Simulation summary

PBEsol+D3(BJ) predicts that InGa4PSb4 in Cm (remark: doubtful: it includes the strain energy of another functional's geometry) has an enthalpy of formation of -0.07 eV atom⁻¹.

DFT-PBEsol predicts that Zn substituting for Li (site 1 of 2) in Li2TaNbO6 in R3 (1 in 8) has a calculated maximum bandgap in the neighbourhood of the Fermi energy of 3.060 eV and a calculated electronic gap between occupied and empty levels of 0.000 eV.

DFT-PBEsol gives AlTaO4 (aluminum tantalum oxide) in Cmc21 a unit-cell edge length a of 3.632 Å, a lattice parameter b of 15.94 Å, a c-axis lattice parameter of 4.938 Å, a D_calc of 6.316 g/cc, an average distance from each atom to its closest neighbor of 1.844 Å and a mean separation ⟨d⟩ between tantalum and its 5 closest neighbors of 1.947 Å. In experiments on AlTaO4 (alumotantite, Pbcn), the density is 7.47 g/cm³.

DFT-PBE predicts that a neutral Zn vacancy in ZnO in F-43m (32-atom cell, O-rich) has a defect formation enthalpy ΔHf of 2.51 eV.

DFT-PBE gives the face-centered cubic Rh(111) surface (film thickness 6.6 Å) a work function φ of 5.07 eV. Experiment gives it a work function of 5.4 eV (fcc, (111) face).

DFT-PBEsol predicts that InGaAlAs3 (indium gallium aluminum arsenide) in Imm2 has a hole effective mass (harmonic mean over directions) of 0.086 m₀.

DFT-PBE predicts that a two-dimensional structure of WS2 (tungsten sulfide) in P63/mmc (2L) has a me* of 0.61 m₀.

PBEsol+D3(BJ) predicts that a Cd-for-Ag substitution (Cd(Ag)) in rocksalt AgCl in Fm-3m (sublattice concentration 1/16) (remark: doubtful: it includes the strain energy of another functional's geometry) has a substitution energy E_sub of 0.09 eV.

rSCAN predicts that a sheet of In2BrCl (remark: doubtful) has an E_vac − E_VBM of 5.07 eV.

DFT-r2SCAN gives the (100) surface of Y2AlSi2 (yttrium aluminum silicide) in Immm (film thickness 8.1 Å) a work function φ of 3.65 eV.

DFT (LDA) gives a two-dimensional structure of GaSe (gallium selenide) in P-6m2 (1-layer) an E_vac − E_VBM of 6.06 eV. In experiments on GaSe (P-6m2), the ionisation energy is 5.4 eV (ultraviolet photoemission in ultrahigh vacuum).

DFT-PBEsol predicts that a Bi-for-Ti substitution (Bi(Ti)) (site 1 of 3) in HfTi3O8 (hafnium titanium oxide) in Cm (sublattice concentration 1/9) has a net μ_spin per cell of 1 μ_B and a largest local magnetic moment (spin contribution) of 0.103 μ_B.